When Ag16Ge7O24Sn (space group P1) is calculated with HSE06 hybrid DFT, the volume is 14.9 Å³/atom.

We ran r2SCAN meta-GGA on γ-Au5Zn8 (space group I-43m) and found that its volume is 15.5 Å³/atom. When it is measured, the volume is 15.32 Å³/atom (diffraction).